Within r²SCAN, Ni substituting for Pd (next to 4 In, 6 Pd and 4 Zn) in Pd3ZnIn2 (P4/mmm) (1 in 12) is found to have a length of lattice vector a of 3.156 Å, a lattice constant c of 9.700 Å, a doped-site bond distance d_avg, averaged over the 14 nearest neighbours of 2.880 Å and a relative change in volume per atom of -1.072 %. the lanthanum silver silicide LaAg4Si2 (P2/m) was studied in r²SCAN, where its length of lattice vector a equals 4.306 Å, its b-axis length equals 4.308 Å, its lattice constant c equals 7.518 Å, its density ρ equals 7.785 g/cm^3, its mean nearest-neighbour distance equals 2.617 Å and its avg. distance from Ag to its 2 NNs equals 2.585 Å. Within PBEsol, SnGe3Si10 (Cm) is found to have a length of lattice vector a of 28.05 Å, a b-axis length of 3.930 Å and a lattice constant c of 5.554 Å. the neodymium palladium sulfide NdPd3S4 (Pm-3n) was studied in PBEsol, where its length of lattice vector a equals 6.621 Å. As measured, NdPd3S4 (Pm-3n) has a = 6.686 Å (powder). Within r²SCAN, intermetallic ScPtPdIn (F-43m) is found to have a length of lattice vector a of 6.536 Å. intermetallic TaRuCoGa (F-43m) was studied in PBEsol, where its length of lattice vector a equals 6.025 Å. A substitutional sodium impurity at the lithium site in LiFeSiO4 (Pc) (site fraction 1/4) was studied in r²SCAN, where its length of lattice vector a equals 5.020 Å, its b-axis length equals 5.772 Å, its lattice constant c equals 7.777 Å, its doped-site bond distance d_avg, averaged over the 4 nearest neighbours equals 2.189 Å and its relative change in volume per atom equals 4.871 %. Within r²SCAN, Hf substituting for Zr in ZrCu2Sn (P63/mmc) (1 in 8) is found to have a length of lattice vector a of 4.291 Å, a lattice constant c of 8.432 Å, a doped-site bond distance d_avg, averaged over the 14 nearest neighbours of 2.998 Å and a relative change in volume per atom of -0.204 %. Within PBEsol, a substitutional nickel impurity at the hafnium site in OII-hafnium(IV) oxide (site fraction 1/8) is found to have a length of lattice vector a of 5.607 Å, a b-axis length of 3.255 Å, a lattice constant c of 6.405 Å, a doped-site bond distance d_avg, averaged over the 9 nearest neighbours of 2.286 Å and a relative change in volume per atom of -0.551 %. UAsS (P4/nmm) was studied in PBEsol, where its length of lattice vector a equals 3.800 Å, its lattice constant c equals 7.929 Å, its density ρ equals 10.01 g/cm^3, its mean nearest-neighbour distance equals 2.721 Å and its minimum interatomic distance equals 2.687 Å. Experiment gives it a = 3.874, c = 8.158 Å (diffraction) and a density of 9.326 g/cm³ (PbFCl type, X-ray diffraction). A substitutional titanium dopant in hcp elemental iron (site fraction 1/36) was studied in PBEsol (remark: doubtful), where its length of lattice vector a equals 2.439 Å, its lattice constant c equals 3.875 Å, its doped-site bond distance d_avg, averaged over the 12 nearest neighbours equals 2.470 Å and its relative change in volume per atom equals 1.750 %. the magnesium lanthanum zinc silicide MgLa2Zn4Si3 (C222) was studied in r²SCAN, where its length of lattice vector a equals 5.998 Å, its b-axis length equals 6.012 Å and its lattice constant c equals 10.66 Å. Within r²SCAN, Ti substituting for W (site 2 of 7) in W13Cr3 (Amm2) (1 in 26) is found to have a length of lattice vector a of 6.240 Å, a b-axis length of 8.788 Å, a lattice constant c of 8.833 Å, a doped-site bond distance d_avg, averaged over the 14 nearest neighbours of 2.877 Å and a relative change in volume per atom of -0.124 %. Au substituting for Pd in WIr2Pd (P-6m2) (under +0.75% of biaxial strain in the (0001) plane, 25% Au) was studied in PBEsol, where its length of lattice vector a equals 2.775 Å, its lattice constant c equals 8.918 Å, its doped-site bond distance d_avg, averaged over the 12 nearest neighbours equals 2.806 Å and its relative change in volume per atom equals 0.769 %. Within r²SCAN, the indium gallium aluminum phosphide InGaAlP3 (P21) is found to have a length of lattice vector a of 3.949 Å, a b-axis length of 6.512 Å and a lattice constant c of 10.47 Å. Within r²SCAN, a substitutional aluminum impurity at the lead site in lead cadmium tin selenide PbCdSn2Se4 (P-1) (site fraction 1/4) is found to have a length of lattice vector a of 4.261 Å, a b-axis length of 7.307 Å, a lattice constant c of 7.281 Å, a doped-site bond distance d_avg, averaged over the 6 nearest neighbours of 2.615 Å and a relative change in volume per atom of -1.121 %.